* iron germanide [I-4m2, No. 119]: r2SCAN meta-GGA largest site-resolved magnetic moment 2.83 Bohr magnetons, spontaneous magnetization 0.00 T, Fermi-level spin polarization magnitude 0.00 %, energetic preference for ferromagnetism over the lowest-lying alternative ordering -52 meV per magnetic atom; vs expt.: FeGe (P213): net moment = 0.5 μB/atom (on a bulk sample); FeGe (hexagonal, P6/mmm): ordered moment = 1.7 μB (for Fe, neutron diffraction)
* intermetallic MnPdGa4 [P4_2/mmc, No. 131]: r2SCAN meta-GGA largest site-resolved magnetic moment 2.68 Bohr magnetons, spontaneous magnetization 0.00 T, Fermi-level spin polarization magnitude 0.00 %, energetic preference for ferromagnetism over the lowest-lying alternative ordering -206.6 meV per magnetic atom
* TlFeO(CO3) [Pnma, No. 62]: r2SCAN+U largest site-resolved magnetic moment 3.84 Bohr magnetons, spontaneous magnetization 0.00 T, energetic preference for ferromagnetism over the lowest-lying alternative ordering -101 meV per magnetic atom
* manganese cobalt germanide (Mn2CoGe) [Imm2, No. 44]: r2SCAN meta-GGA largest site-resolved magnetic moment 3.50 Bohr magnetons, spontaneous magnetization 0.00 T, Fermi-level spin polarization magnitude 0.00 %, energetic preference for ferromagnetism over the lowest-lying alternative ordering -43.5 meV per magnetic atom; vs expt.: Mn2CoGe (F-43m): saturation moment per atom = 0.7475 μB (polycrystal, 5 K, SQUID)
* scandium aluminum niobium telluride (ScAlNb2Te6) [P3m1, No. 156]: r2SCAN+rVV10 largest site-resolved magnetic moment 0.36 Bohr magnetons, spontaneous magnetization 0.01 T, Fermi-level spin polarization magnitude 69 %, energetic preference for ferromagnetism over the lowest-lying alternative ordering 32 meV per magnetic atom
* Cu2Mg3O5 [C2/m]: r2SCAN+U largest site-resolved magnetic moment 0.69 Bohr magnetons, spontaneous magnetization 0.00 T, energetic preference for ferromagnetism over the lowest-lying alternative ordering -3 meV per magnetic atom
* indium ruthenium oxide (In2RuO5) [Cc, No. 9]: r2SCAN meta-GGA largest site-resolved magnetic moment 0.97 Bohr magnetons, spontaneous magnetization 0.00 T
* PtTi2Te4 [C2/m]: r2SCAN+rVV10 largest site-resolved magnetic moment 0.68 Bohr magnetons, spontaneous magnetization 0.00 T, Fermi-level spin polarization magnitude 0.00 %, energetic preference for ferromagnetism over the lowest-lying alternative ordering -6 meV per magnetic atom
* barium cobalt platinum oxide (BaCoPtO4) [P-1, No. 2]: r2SCAN+U (remark: the magnetic order is undecided) largest site-resolved magnetic moment 2.61 Bohr magnetons, spontaneous magnetization 0.18 T, energetic preference for ferromagnetism over the lowest-lying alternative ordering -18 meV per magnetic atom
* strontium cobalt molybdenum nitride (SrCoMoN3) [P2_1/c, No. 14]: r2SCAN meta-GGA largest site-resolved magnetic moment 2.07 Bohr magnetons, spontaneous magnetization 0.00 T, energetic preference for ferromagnetism over the lowest-lying alternative ordering -77 meV per magnetic atom
* FePdSbO5 [P2/m, No. 10]: r2SCAN+U+rVV10 largest site-resolved magnetic moment 4.02 Bohr magnetons, spontaneous magnetization 0.00 T, Fermi-level spin polarization magnitude 0.00 %, energetic preference for ferromagnetism over the lowest-lying alternative ordering -30 meV per magnetic atom
* LiMn2SbN [P4/mmm, No. 123]: r2SCAN meta-GGA largest site-resolved magnetic moment 3.47 Bohr magnetons, spontaneous magnetization 0.00 T, Fermi-level spin polarization magnitude 0.00 %, energetic preference for ferromagnetism over the lowest-lying alternative ordering -196 meV per magnetic atom
* Lu12VMo4ReFe18 [P-3m1]: r2SCAN meta-GGA largest site-resolved magnetic moment 2.50 Bohr magnetons, spontaneous magnetization 0.00 T, Fermi-level spin polarization magnitude 0.00 %
* barium molybdenum arsenide (Ba3Mo2As4) [P-1, No. 2]: r2SCAN meta-GGA (remark: the magnetic order is undecided) largest site-resolved magnetic moment 0.04 Bohr magnetons, spontaneous magnetization 0.01 T, Fermi-level spin polarization magnitude 9 %
* TiRu2O7 [Pnna]: r2SCAN+rVV10 largest site-resolved magnetic moment 1.02 Bohr magnetons, spontaneous magnetization 0.00 T, energetic preference for ferromagnetism over the lowest-lying alternative ordering -137 meV per magnetic atom
* Cu4CrSe5 [R3m]: r2SCAN+rVV10 (remark: the magnetic order is undecided) largest site-resolved magnetic moment 2.91 Bohr magnetons, spontaneous magnetization 0.16 T, Fermi-level spin polarization magnitude 12 %, energetic preference for ferromagnetism over the lowest-lying alternative ordering 0.0 meV per magnetic atom
* Au2VSb [C2/m]: r2SCAN+rVV10 largest site-resolved magnetic moment 2.15 Bohr magnetons, spontaneous magnetization 0.00 T, Fermi-level spin polarization magnitude 0.00 %, energetic preference for ferromagnetism over the lowest-lying alternative ordering -41 meV per magnetic atom
* Ca5CAs2 [P2_1, No. 4]: r2SCAN meta-GGA largest site-resolved magnetic moment 0.09 Bohr magnetons, spontaneous magnetization 0.00 T
* Cu2TiO3(SeO3) [P-1]: r2SCAN+rVV10 (remark: the magnetic order is undecided) largest site-resolved magnetic moment 0.67 Bohr magnetons, spontaneous magnetization 0.00 T, energetic preference for ferromagnetism over the lowest-lying alternative ordering -6 meV per magnetic atom
* ruthenium tungsten oxide (RuWO6) [P2, No. 3]: r2SCAN+rVV10 largest site-resolved magnetic moment 1.01 Bohr magnetons, spontaneous magnetization 0.00 T
* Ca4CoN4 [I4/m]: r2SCAN meta-GGA largest site-resolved magnetic moment 2.02 Bohr magnetons, spontaneous magnetization 0.00 T, energetic preference for ferromagnetism over the lowest-lying alternative ordering -23 meV per magnetic atom
* TiVCoRuAs2 [P2_1/m, No. 11]: r2SCAN meta-GGA largest site-resolved magnetic moment 1.76 Bohr magnetons, spontaneous magnetization 0.00 T, Fermi-level spin polarization magnitude 0.00 %
* yttrium silver tantalum telluride (YAgTa2Te6) [P-1, No. 2]: r2SCAN+rVV10 largest site-resolved magnetic moment 0.25 Bohr magnetons
* magnesium manganese germanide (MgMn4Ge3) [P-31m, No. 162]: r2SCAN meta-GGA (remark: the magnetic order is undecided) largest site-resolved magnetic moment 3.74 Bohr magnetons, spontaneous magnetization 1.30 T, Fermi-level spin polarization magnitude 12 %, energetic preference for ferromagnetism over the lowest-lying alternative ordering 1 meV per magnetic atom
* aluminum rhodium oxide (Al2RhO5) [P2_1/c, No. 14]: r2SCAN meta-GGA (remark: the magnetic order is undecided) largest site-resolved magnetic moment 0.39 Bohr magnetons, spontaneous magnetization 0.13 T, Fermi-level spin polarization magnitude 25 %
* iron scandium ruthenium telluride (FeSc2RuTe6) [R-3, No. 148]: r2SCAN+rVV10 largest site-resolved magnetic moment 3.15 Bohr magnetons, spontaneous magnetization 0.00 T, Fermi-level spin polarization magnitude 0.00 %
* barium chromium ruthenium hydride (BaCrRuH6) [Cc, No. 9]: r2SCAN meta-GGA largest site-resolved magnetic moment 2.75 Bohr magnetons
* zirconium ruthenium oxide (ZrRu2O6) [Pnnm, No. 58]: r2SCAN meta-GGA largest site-resolved magnetic moment 0.98 Bohr magnetons, spontaneous magnetization 0.00 T, energetic preference for ferromagnetism over the lowest-lying alternative ordering -119 meV per magnetic atom
* calcium bismuth iron oxide (CaBiFeO4) [Pnma, No. 62]: r2SCAN+U largest site-resolved magnetic moment 3.69 Bohr magnetons, spontaneous magnetization 0.00 T, energetic preference for ferromagnetism over the lowest-lying alternative ordering -5.1 meV per magnetic atom
* HfMnNiZn2Ge4 [Cmcm, No. 63]: r2SCAN meta-GGA largest site-resolved magnetic moment 2.73 Bohr magnetons, spontaneous magnetization 0.00 T, Fermi-level spin polarization magnitude 0.00 %, energetic preference for ferromagnetism over the lowest-lying alternative ordering -7 meV per magnetic atom
* intermetallic Hf2MnCo [Fm-3m, No. 225]: r2SCAN meta-GGA largest site-resolved magnetic moment 1.16 Bohr magnetons, spontaneous magnetization 0.00 T, Fermi-level spin polarization magnitude 0.00 %, energetic preference for ferromagnetism over the lowest-lying alternative ordering -58 meV per magnetic atom
* intermetallic LiMn2IrPt2 [P4/mmm, No. 123]: r2SCAN meta-GGA (remark: the magnetic order is undecided) largest site-resolved magnetic moment 3.82 Bohr magnetons, spontaneous magnetization 0.00 T, Fermi-level spin polarization magnitude 0.00 %, energetic preference for ferromagnetism over the lowest-lying alternative ordering -189 meV per magnetic atom